DFT results

CdNa6S4 in P63mc, hexagonal | PBEsol | calculated min. direct gap: 1.936 eV [experimental value: band gap = 2.92 eV (diffuse reflectance)]
Co2Mn3Ni2Pt in Fmm2, orthorhombic, -1.2% biaxial strain in the (001) plane | PBEsol+DMFT | calculated energy band gap: 0.00 eV
Mg2O7Zn5 in Imm2, orthorhombic, Imm2 order with 29% unlike pairs | HSE06 | formation energy from the elements: -1.89 eV atom⁻¹
AgBiNi3Sb2 in Cm, monoclinic | r2SCAN | mean distance d_avg of the 5 nearest atoms from the Sb site: 2.577 Å